First-principles data

Crystal; Space group; Case; Method; Remark; Calculated band gap [eV]; lab value
(10-10) AlAg₅ surface; P-62m; d_slab = 8.6 Å; HSEsol; -; 0.00; -
Ge3Se4; C2/m; -; DFT-HSE06; -; 0.00; -
SrScIn; P4/nmm; (100) surface, 9.8 Å film; DFT-PBEsol; -; 0.00; -
Al₂SiO₅; Cmcm; -; GW (G₀W₀@HSE06); -; 8.97; Al2SiO5 (Pnma): band gap 9.1 eV (single crystal, XPS valence edge plus core-level electron energy loss onset)
(100) NiRh₂Ta surface; I4/mmm; d_slab = 7.7 Å; DFT-PBEsol; -; 0.00; -
(100) TaNa₂RbSe₄ surface; I-42m; d_slab = 3.8 Å; r2SCAN+D3(BJ); -; 2.55; -
Cd2HgSeTe2; Cmc21; -; DFT-HSE06; -; 0.95; -
(11-20) Cu₂Ca₂AsSb surface; P-6m2; d_slab = 6.4 Å; DFT-PBEsol; -; 0.29; -
(001) AuPd₂Zr₂ surface; Cmcm; d_slab = 9.7 Å; DFT-PBEsol; -; 0.00; -
Hf4C3; R-3m; (10-11) surface, 5.6 Å film; N12; -; 0.00; -
ZnCu₅Au₄; -; (100)-oriented film, ~13 Å thick, indexed on the ordered crystal's axes, outermost Au replaced by Pt; DFT-HSE06; -; 0.00; -
CrIr3; Pm-3m; (111) surface, 8.7 Å film; DFT-PBEsol; -; 0.00; -
Rb3LuF6; C2/m; (010) surface, 13.1 Å film; DFT-HSE06; -; 7.28; -
Ga₂Ti₆C; Fm-3m; -; DFT-r2SCAN; -; 0.00; -
Ir₈Nb; I4/mmm; -; PBEsol+DMFT; -; 0.00; -
Lu₄Na₄Se₅S₃; Cm; -; WC; -; 1.88; -
(001) SrRbCl₃ surface; Pnma; d_slab = 7.6 Å; DFT-HSE06; -; 5.81; -
LiVTiSe4; Cm; (010) surface, 6.9 Å film; DFT-PBEsol; doubtful: the gap is so narrow that the bands may be crossed or inverted; 0.04; -
Zr₂Ge; -; (101)-oriented film, t ≈ 10 Å, outermost Ge atoms replaced with Si; HSE12s; -; 0.00; -
lutetium monogermanide (LuGe); P2₁/m; -; SCAN; -; 0.00; -
KInTe2; I4/mcm; -; HISS+SOC; -; 1.87; -
NiGe; P6/mmm; (10-10) surface, 10.0 Å film; DFT-r2SCAN; -; 0.00; -
(110) Al₂ZnSc₃ surface; P4/mmm; d_slab = 4.6 Å; DFT-HSE06; -; 0.00; -
AlNiPdHf; P-3m1; -; HISS; -; 0.00; -
(111) AuCu3-type In₃Yb surface; -; d_slab = 5.3 Å; HISS; -; 0.00; -
(001) TeSe surface; P2₁2₁2₁; d_slab = 11.2 Å; HSE12s; -; 1.09; bulk Se0.5Te0.5 (alloy, P3121): optical gap 0.75 eV (approximate, nominal composition, optical absorption)
(010) Ca₂Sr₃Ba₄ surface; C2/m; d_slab = 10.0 Å; DFT-HSE06; -; 0.00; -
Ga₃BN₂As₂; P1; -; DFT-PBEsol; doubtful: it relaxed to a cell whose proportions differ from the given one's by over 8%; 0.00; -
(001) ZnIrLa surface; Pnma; d_slab = 12.3 Å; DFT-HSE06; -; 0.00; -
AlZnRhIr; P-43m; -; BEEF-vdW; -; 0.00; -
AgPt₂; P2₁/m; -; DFT-HSE06; -; 0.00; -
SrMg2In6; Immm; (100) surface, 8.9 Å film; WC; -; 0.00; -